According to hybrid DFT (HSE06), tricalcium dinitride in P-3m1, trigonal (biaxial ε∥ = +1.2%, (10-10) plane) has a calculated band gap of 2.62 eV. Experiment gives unstrained Ca3N2 (α, anti-bixbyite, Ia-3) a band gap of 1.55 eV.
According to hybrid DFT (HSE06), Ta5Pt2 in I4/mmm, tetragonal has a calculated band gap of 0.00 eV.
According to DFT-PBEsol, CsCl-type nickel monoaluminide (shear strain of +6.75% between the [001] and [110] directions) has a calculated band gap of 0.00 eV. Experiment gives unstrained NiAl (CsCl structure, Pm-3m) a band gap of 0 eV (metallic, no gap).
According to B1WC, MgSn2S3 in Immm, orthorhombic has a calculated band gap of 0.53 eV.
According to DFT-PBEsol, Rb2P5N in Fmmm, orthorhombic has a calculated band gap of 0.48 eV.
At the rVV10 level, yttrium oxide bromide in R-3m, rhombohedral (in the YOCl lattice) shows a calculated band gap of 3.50 eV.
According to DFT (LDA), Mg3Sc4Al in P4/mmm, tetragonal has a calculated band gap of 0.00 eV.
At the DFT (LDA) level, KAuTe in P63/mmc shows a calculated band gap of 0.00 eV.
According to HSEsol, wurtzite zinc telluride in P63mc, hexagonal (P = 2 GPa) has a calculated band gap of 2.32 eV. When ZnTe (P63mc) is measured, the band gap is 2.3 eV (nanostructure, micro-photoluminescence of single nanowires at room temperature).
At the hybrid DFT (HSE06) level, BaCaIr2Ge6 in Amm2 (at 6 GPa) shows a calculated band gap of 0.00 eV.
At the DFT (r2SCAN) level, CoNiZn2 in I4/mmm, tetragonal shows a calculated band gap of 0.00 eV.
At the M06-SX level, In2AlP2As in I-4m2, tetragonal (biaxial ε∥ = +1.6%, (001) plane) shows a calculated band gap of 1.77 eV.
At the DD-RSH-CAM+SOC level, Cs4BeSb2 in R-3m shows a calculated band gap of 2.16 eV.
At the AM05 level, Cs3TeF in Pm-3m, cubic shows a calculated band gap of 2.21 eV.
At the DFT (r2SCAN) level, Cu2InMnSe4 in I-42m, tetragonal shows a calculated band gap of 0.00 eV.
According to MS0, ε1-Cu3Ge in Pmmn (+0.75% biaxial strain in the (001) plane) has a calculated band gap of 0.00 eV.